Task: estimate the r2SCAN result for Mg5Co6Al (Immm).
Answer: mass per unit volume 4.855 g/cm3, mean distance to the closest neighbouring atom 2.450 Å, a 4.467 Å, lattice parameter b 5.797 Å, c lattice constant 13.27 Å and average distance from the Co site to its first coordination shell 2.766 Å

Q: What does PBEsol give for Co2Ag3Ru3 (Amm2)?
A: The mass per unit volume is 11.21 g/cm3, the mean distance to the closest neighbouring atom is 2.542 Å, the a is 2.644 Å, the lattice parameter b is 10.86 Å, the c lattice constant is 7.682 Å and the mean distance d_avg of the 11 nearest atoms from the Ru site is 2.666 Å.

Task: estimate the r2SCAN result for rhombohedral NiGaSi2O6 (R3).
Answer: mass per unit volume 5.442 g/cm3, mean distance to the closest neighbouring atom 1.813 Å, a 4.849 Å, c lattice constant 12.61 Å and mean distance d_avg of the 6 nearest atoms from the Si site 1.826 Å

Q: What does r2SCAN give for tetragonal Sn3Ge (I-42d)?
A: The mass per unit volume is 7.011 g/cm3, the mean distance to the closest neighbouring atom is 2.889 Å, the a is 8.032 Å, the c lattice constant is 6.297 Å and the mean distance d_avg of the 6 nearest atoms from the Ge site is 2.935 Å.

Task: estimate the PBEsol result for cubic Ba2PbTiO6 (Fm-3m) (+2% biaxial strain in the (001) plane).
Answer: mass per unit volume 7.240 g/cm3, mean distance to the closest neighbouring atom 2.177 Å, shortest O–neighbor distance in the first coordination shell 1.935 Å, first-shell O bond distance (max.) 2.204 Å and relative change in the (001) interplanar spacing -1.220 %

Task: estimate the r2SCAN result for orthorhombic Fe2Pd3Pt2Ni (Pmm2).
Answer: mass per unit volume 13.11 g/cm3, mean distance to the closest neighbouring atom 2.613 Å, a 2.707 Å, lattice parameter b 5.397 Å, c lattice constant 7.629 Å and mean distance d_avg of the 13 nearest atoms from the Pd site 2.781 Å

Q: What does r²SCAN+rVV10 give for As2STe2 (R-3m)?
A: The mass per unit volume is 5.652 g/cm3, the mean distance to the closest neighbouring atom is 2.757 Å, the a is 3.906 Å, the c lattice constant is 29.16 Å and the mean distance d_avg of the 6 nearest atoms from the As site is 2.761 Å.

Q: What does r2SCAN give for orthorhombic Pd2Sn (Cmc21)?
A: The mass per unit volume is 10.67 g/cm3, the mean distance to the closest neighbouring atom is 2.694 Å, the a is 3.234 Å, the lattice parameter b is 17.80 Å, the c lattice constant is 7.174 Å and the average distance from the Sn site to its first coordination shell is 2.734 Å.
In the lab, Pd2Sn (paolovite, Pnma) shows a density of 11.08 g/cm³ (calculated from cell, X-ray).

Q: What does HSE06 give for YCuGeS3 (P21/m)?
A: The mass per unit volume is 4.187 g/cm3, the mean distance to the closest neighbouring atom is 2.422 Å, the a is 4.055 Å, the lattice parameter b is 10.25 Å, the c lattice constant is 6.429 Å and the conventional unit-cell parameter β is 107.4 °.

Task: estimate the PBEsol result for cubic ErOH (F-43m).
Answer: mass per unit volume 8.791 g/cm3, mean distance to the closest neighbouring atom 2.244 Å, a 5.183 Å and mean distance d_avg of the 8 nearest atoms from the Er site 2.244 Å
Experimentally, it has a = 5.246 Å (295 K, neutron powder diffraction).

Q: What does r2SCAN give for cubic V6MoFe (Pm-3)?
A: The mass per unit volume is 7.171 g/cm3, the mean distance to the closest neighbouring atom is 2.388 Å, the a is 4.731 Å and the shortest distance between molybdenum and a neighbouring atom is 2.659 Å.

Task: estimate the PBEsol result for Co2AgCu (P4mm).
Answer: mass per unit volume 9.792 g/cm3, mean distance to the closest neighbouring atom 2.457 Å, a 2.636 Å, c lattice constant 7.059 Å and mean distance d_avg of the 12 nearest atoms from the Ag site 2.693 Å

Task: estimate the r2SCAN result for rhombohedral InAlO3 (R3c).
Answer: mass per unit volume 6.193 g/cm3, mean distance to the closest neighbouring atom 1.930 Å, a 5.145 Å, c lattice constant 13.32 Å and mean distance d_avg of the 6 nearest atoms from the In site 2.195 Å

Task: estimate the r2SCAN result for trigonal Ga8P4As3Sb (P3m1).
Answer: mass per unit volume 4.819 g/cm3, mean distance to the closest neighbouring atom 2.402 Å, a 3.955 Å, c lattice constant 26.15 Å and mean distance d_avg of the 4 nearest atoms from the Ga site 2.434 Å

Task: estimate the r2SCAN result for cubic antiperovskite Ca3GeO (+2% biaxial strain in the (001) plane).
Answer: mass per unit volume 3.202 g/cm3, mean distance to the closest neighbouring atom 2.570 Å, shortest O–neighbor distance in the first coordination shell 2.341 Å, first-shell O bond distance (max.) 2.405 Å and relative change in the (001) interplanar spacing -0.709 %

Task: estimate the r2SCAN result for tetragonal Hf2OsIn (P4/mmm).
Answer: mass per unit volume 14.01 g/cm3, mean distance to the closest neighbouring atom 2.872 Å, a 3.143 Å, c lattice constant 7.941 Å and mean distance d_avg of the 8 nearest atoms from the Os site 2.781 Å

Q: What does PBEsol give for monoclinic ZnWS4 (P2/c)?
A: The mass per unit volume is 5.124 g/cm3, the mean distance to the closest neighbouring atom is 2.280 Å, the a is 5.512 Å, the lattice parameter b is 7.834 Å, the c lattice constant is 5.701 Å and the conventional unit-cell parameter β is 96.28 °.

Q: What does PBEsol give for trigonal Ce2NOCl (P3m1) (P3m1 order with 50% unlike pairs)?
A: The mass per unit volume is 6.159 g/cm3, the mean distance to the closest neighbouring atom is 2.431 Å, the a is 7.847 Å and the c lattice constant is 6.992 Å.

Q: What does PBEsol give for trigonal Fe3Ir2Ni5 (P3m1)?
A: The mass per unit volume is 12.12 g/cm3, the mean distance to the closest neighbouring atom is 2.475 Å, the a is 2.575 Å, the c lattice constant is 20.17 Å and the mean distance d_avg of the 12 nearest atoms from the Ir site is 2.573 Å.

Q: What does r2SCAN give for triclinic In2AsSb (P1)?
A: The mass per unit volume is 5.564 g/cm3 and the mean distance to the closest neighbouring atom is 2.703 Å.

Task: estimate the r2SCAN result for triclinic Rb2Sb2OSe3 (P1).
Answer: mass per unit volume 4.042 g/cm3, mean distance to the closest neighbouring atom 2.496 Å, a 6.421 Å, lattice parameter b 6.817 Å, c lattice constant 6.927 Å and average distance from the O site to its first coordination shell 1.987 Å

Q: What does r2SCAN give for monoclinic Ti6C3N (C2)?
A: The mass per unit volume is 4.688 g/cm3, the mean distance to the closest neighbouring atom is 2.088 Å, the a is 5.238 Å, the lattice parameter b is 9.182 Å, the c lattice constant is 5.237 Å and the conventional unit-cell parameter β is 108.5 °.

Task: estimate the HSE06 result for trigonal ZnMg2S3 (P3m1).
Answer: mass per unit volume 2.679 g/cm3, mean distance to the closest neighbouring atom 2.396 Å, a 3.942 Å, c lattice constant 9.677 Å and mean distance d_avg of the 4 nearest atoms from the Zn site 2.383 Å

Q: What does r2SCAN give for tetragonal NiPdSi (P4/nmm)?
A: The mass per unit volume is 8.497 g/cm3, the mean distance to the closest neighbouring atom is 2.321 Å, the a is 3.534 Å, the c lattice constant is 6.046 Å and the mean distance d_avg of the 8 nearest atoms from the Ni site is 2.394 Å.

Q: What does r2SCAN give for monoclinic VCr2 (P21/m)?
A: The mass per unit volume is 7.262 g/cm3, the mean distance to the closest neighbouring atom is 2.414 Å, the a is 2.493 Å, the lattice parameter b is 4.059 Å, the c lattice constant is 7.004 Å and the conventional unit-cell parameter β is 90.28 °.

Task: estimate the r2SCAN result for monoclinic YScTe4 (C2).
Answer: mass per unit volume 6.088 g/cm3 and mean distance to the closest neighbouring atom 2.971 Å

Q: What does HSE06 give for RbTaBr6 (R-3m)?
A: The mass per unit volume is 4.061 g/cm3, the mean distance to the closest neighbouring atom is 2.656 Å, the a is 10.84 Å, the c lattice constant is 8.984 Å and the average distance from the Br site to its first coordination shell is 2.512 Å.

Task: estimate the PBEsol result for cubic LaFe7O12 (Im-3).
Answer: mass per unit volume 6.535 g/cm3, mean distance to the closest neighbouring atom 1.912 Å, a 7.159 Å and average distance from the Fe site to its first coordination shell 1.896 Å

Q: What does r2SCAN give for CuAgSn6 (R-3)?
A: The mass per unit volume is 7.452 g/cm3, the mean distance to the closest neighbouring atom is 2.665 Å, the a is 6.604 Å, the c lattice constant is 15.64 Å and the mean distance d_avg of the 6 nearest atoms from the Cu site is 2.639 Å.

Q: What does r2SCAN give for tetragonal Ba4Mg3Cu (P4/mmm)?
A: The mass per unit volume is 3.673 g/cm3, the mean distance to the closest neighbouring atom is 3.660 Å, the a is 4.224 Å, the c lattice constant is 17.38 Å and the mean distance d_avg of the 8 nearest atoms from the Cu site is 3.520 Å.

Task: estimate the r2SCAN result for orthorhombic PbCuPt2O6 (Cmmm).
Answer: mass per unit volume 10.23 g/cm3, mean distance to the closest neighbouring atom 2.034 Å, a 7.302 Å, lattice parameter b 10.49 Å, c lattice constant 3.208 Å and mean distance d_avg of the 4 nearest atoms from the Cu site 1.988 Å

Q: What does r2SCAN give for hexagonal Sb3Te4 (P63/m)?
A: The mass per unit volume is 5.892 g/cm3, the mean distance to the closest neighbouring atom is 2.936 Å, the a is 11.30 Å, the c lattice constant is 4.466 Å and the average distance from the Te site to its first coordination shell is 3.095 Å.